Calculations on monoclinic Ag<sub>2</sub>HgSnS<sub>3</sub>Se (Cm) with MS0 (remark: doubtful: so small a gap may close between the k-points) yield a calculated band gap of 0.1 eV. Calculations on willemite-type Zn<sub>2</sub>GeO<sub>4</sub> with PET-OMAD-S+D3(BJ) (machine-learned potential) (remark: without LO-TO splitting) yield a highest zone-center phonon of 779 cm⁻¹. Experimentally, Zn2GeO4 (R-3) has a highest zone-centre phonon of 802 cm⁻¹ (micro-Raman). With DFT-r2SCAN, we obtain for monoclinic Sc<sub>4</sub>ZrN (C2/c) a volume of 20 Å³ per atom. With MS0, we obtain for orthorhombic Ca<sub>4</sub>GaTaO<sub>8</sub> (Cmmm) (remark: doubtful) a hole mass (harmonic mean over directions) of 1.538 m_e. With SevenNet-l3i5 (machine-learned potential), we obtain for trigonal IrRhCoCu (P3m1) a volume of 13 Å³ per atom. With MACE-MPA-0 (machine-learned potential), we obtain for HfNi6Al (Amm2) (remark: without LO-TO splitting) a highest zone-center phonon of 296 cm⁻¹. With MS2, we obtain for zircon-type ScVO<sub>4</sub> (I4<sub>1</sub>/amd) a formation energy of -3.0 eV per atom. Calculations on tetragonal MgPd<sub>6</sub>In (P4/mmm) with rev-vdW-DF2 yield a formation energy of -0.4 eV per atom. Calculations on tetragonal BeZnTe<sub>2</sub> (P-4m2) (-0.75% biaxial strain in the (001) plane) with DFT-PBEsol yield a calculated smallest direct gap of 1.978 eV. Calculations on TiSHCl (R3m) with DFT (LDA) yield a hole mass (harmonic mean over directions) of 1.107 m_e. Calculations on rhombohedral GaS (R-3m) (+2% biaxial strain in the (10-10) plane) with r²SCAN+rVV10 (remark: doubtful) yield an electron effective mass of 0.54 electron masses. With r²SCAN+D3(BJ), we obtain for monoclinic C<sub>10</sub>H<sub>16</sub>N<sub>2</sub>O<sub>3</sub>Se<sub>4</sub> (C2/c) an electron effective mass of 5.10 electron masses.